Simulation summary

DFT (r2SCAN) predicts that ZrAg3NaSe4 in P-43m (+1% biaxial strain in the (111) plane) has a lowest optical phonon frequency at Γ (imaginary shown as negative) of 34.60 1/cm, an orientationally averaged electronic relative permittivity εr,∞ of 5.200 and a long-wavelength refractive index n∞ averaged over polarisation directions of 2.280.
DFT (PBEsol) predicts that In4S2Te3Se in P1 has a lowest optical phonon frequency at Γ (imaginary shown as negative) of 30.62 1/cm.
hybrid DFT (HSE06) gives GeBi2SeTe3 in R3m (+2.4% biaxial strain in the (11-20) plane) a calculated minimum vertical band gap of 0.315 eV.
DFT (r2SCAN) gives Al5Ir in Pmmm (+2.4% biaxial strain in the (010) plane) a density of states within about 0.2 eV of the Fermi energy of 0.335 states/eV per atom, an energy difference ΔE with respect to the unstrained lattice of 10.96 meV/atom and an average in-plane normal stress (+ tensile, − compressive) of 4.713 GPa.
TM predicts that CdPb2SSe2 in P-3m1 has a mh* (harmonic average over directions) of 0.355 m_e.
WC predicts that Mo3Nb2W in Cmmm has a density of states within about 0.2 eV of the Fermi energy of 0.534 states/eV per atom.
WC predicts that AlGa2In in P4/mmm has a ΔHf of 0.1 eV atom⁻¹.
DFT (PBEsol) predicts that CaKSb in P4/nmm has an effective mass of electrons of 0.65 m_e.
Stillinger-Weber (force field) predicts that ZnHg3S2Te2 in Amm2 has a mean atomic volume of 28 Å³ per atom.
mBEEF predicts that CdInCsBr6 in P312 has an effective mass of electrons of 0.71 m_e.
DFT (PBEsol) predicts that Ni6GeSi2 in P-62m has a mean atomic volume of 11 Å³ per atom.
Stillinger-Weber (force field) gives Zn3Hg3Cd2Se8 in P3m1 a lowest optical phonon frequency at Γ (imaginary shown as negative) of 19.77 1/cm.
When ReSTe (F-43m) is measured, the volume is 21.19 Å³/atom (diffraction). DFT (r2SCAN) predicts that ReSTe in F-43m has a mean atomic volume of 22 Å³ per atom.
PET-OMat-S (machine-learned potential) predicts that PdWHf2 in P4/mmm has a lowest optical phonon frequency at Γ (imaginary shown as negative) of 87.40 1/cm.
DFT (r2SCAN) gives TlRbS in R3m an a of 4.346 Å, a cell length c of 18.92 Å, a ρ of 5.181 g cm⁻³ and a mean nearest-neighbor separation of 2.989 Å.
DFT (PBEsol) predicts that CaCuSi3 in I4mm (remark: without LO-TO splitting) has a top zone-centre optical mode of 398 1/cm.
PBEsol+SOC predicts that In2Sc3ErN6 in P3m1 has a magnetic moment of 0.2 μB per atom.
DFT (PBEsol) gives Hg2Cd4SSe5 in P3m1 (remark: doubtful: two programs disagree under PBEsol) a lattice thermal conductivity (κxx + κyy + κzz)/3 at 300 K of 1.491 W/m-K, a κL perpendicular to c at 300 K of 1.744 W/m-K, a c-axis lattice thermal conductivity at 300 K of 0.985 W/m-K and a mean κ_lat of the monoisotopic crystal at T = 300 K of 1.507 W/m-K.
AM05 gives Al4ZnAs4S in R3m (+1.6% biaxial strain in the (0001) plane) a mean atomic volume of 23 Å³ per atom.
optB86b-vdW gives GaIn3Al4 in P4/mmm (remark: doubtful: it includes the strain energy of another functional's geometry) a ΔHf of 0.1 eV atom⁻¹.
SevenNet-l3i5 (machine-learned potential) gives In3AgRh2 in P4/mmm a c44 of 3.18 GPa, a Poisson's ratio (Voigt–Reuss–Hill average) of 0.461, an isotropic aggregate VP of 3.425 km s⁻¹, a polycrystalline transverse sound velocity of 0.924 km s⁻¹ and a ΘD (elastic) of 118.7 K.
LDA (VWN) predicts that Ti2SiGe in Cmmm has a density of states within about 0.2 eV of the Fermi energy of 0.635 states/eV per atom.
WC gives Ni2ZrZn in P4/mmm a density of states within about 0.2 eV of the Fermi energy of 0.751 states/eV per atom and an average Fermi velocity of 3.387 10⁵ m/s.
hybrid DFT (HSE06) gives Co2CaSiSb in I4mm (+1.2% biaxial strain in the (001) plane) a calculated band gap Eg of 0.0 eV.